Computed values

With DFT-r2SCAN, we obtain for tetragonal ScZnIn2 (space group P4/mmm, #123) a density of states within about 0.2 eV of the Fermi level of 0.316 states/eV per atom and a mean Fermi velocity of 8.042 10⁵ m/s.

Calculations on hexagonal ReRu3 (space group P63/mmc, #194) with DFT-PBEsol (remark: doubtful) yield a density of states within about 0.2 eV of the Fermi level of 0.682 states/eV per atom.

With DFT (LDA), we obtain for LaFeC2 (space group Cc) (on the lattice of CeFeC2) a density of states within about 0.2 eV of the Fermi level of 0.615 states/eV per atom and a largest spin moment on one atom of 0.000 μB.

With DFT-r2SCAN, we obtain for tetragonal Sc5Rh4Cu (space group P4/mmm, #123) (shear strain of +3% between the [100] and [001] directions) a density of states within about 0.2 eV of the Fermi level of 0.402 states/eV per atom, an energy relative to the unstrained cell of 2.468 meV/atom and a shear stress of 1.640 GPa.

Calculations on orthorhombic Co3Ge (space group Cmcm, #63) (AFM, alternating (001) planes) with SOGGA11 yield a density of states within about 0.2 eV of the Fermi level of 2.222 states/eV per atom, a largest spin moment on one atom of 0.556 μB and an energy relative to the ferromagnetic start of 101.5 meV per Co atom.

With vdW-DF-cx, we obtain for orthorhombic V3RhPt4 (space group Amm2, #38) (P = 8 GPa) a density of states within about 0.2 eV of the Fermi level of 0.998 states/eV per atom.

Calculations on MgCu2-type HoAl2 with PBEsol+SOC (remark: not the ground state) yield a density of states within about 0.2 eV of the Fermi level of 1.594 states/eV per atom, a largest spin moment on one atom of 3.450 μB and a largest orbital moment on one atom, in size of 3.761 μB. In the lab, it shows an ordered moment of 8.6 μB (for Ho, polarized neutron diffraction).

Calculations on tetragonal Ru4AuGa5 (space group P4/mmm, #123) with HISS yield a density of states within about 0.2 eV of the Fermi level of 0.241 states/eV per atom.

With DFT-PBEsol, we obtain for MgAuSb (space group F-43m) a density of states within about 0.2 eV of the Fermi level of 0.182 states/eV per atom and a mean Fermi velocity of 7.055 10⁵ m/s.

With DFT-PBEsol, we obtain for tetragonal Au5Zn3 (space group P4/mmm, #123) (P = 5 GPa) a density of states within about 0.2 eV of the Fermi level of 0.235 states/eV per atom.

Calculations on tetragonal Ba2PtO2F2 (space group I4/mmm, #139) (under biaxial strain of -3.6% in the (110) plane) with DFT (LDA) yield a density of states within about 0.2 eV of the Fermi level of 0.455 states/eV per atom.

Calculations on tetragonal ScAuPd (space group P4/mmm, #123) with DFT-PBEsol yield a density of states within about 0.2 eV of the Fermi level of 0.589 states/eV per atom, a shear modulus (Hill average) of 35.72 GPa, a Young's modulus (Hill average) of 98.79 GPa, an elastic constant C11 of 152.6 GPa, an elastic constant C12 of 142.0 GPa and an elastic constant C13 of 113.7 GPa.